First-principles data

With PET-OMat-S (machine-learned potential), we obtain for MnS (R-3m) (+3.6% biaxial strain in the (0001) plane) a strain-induced change in total energy of 11.99 meV/atom and an avg. in-plane stress (+ = tension) of 2.964 GPa. Calculations on Li3AsO4 (Pmn21) (+1.5% biaxial strain in the (001) plane, other dimensions held) with PBE yield an avg. NN distance rNN of 1.826 angstrom, a shortest center-to-vertex distance in the Li coordination polyhedron of 1.975 angstrom and a longest Li bond length in the first coordination shell of 2.066 angstrom. With LDA, we obtain for ordered CdS0.25Se0.75 (Pmm2) (remark: doubtful: it includes the strain energy of another functional's geometry) an enthalpy of formation of -0.34 eV atom⁻¹. With GW (G0W0 from PBE), we obtain for epsilon-FeSi (P2_13) a calculated band gap Eg of 0.29 eV. Experiment gives it a band gap of 0.07 eV (cubic B20, single crystal, infrared reflectivity).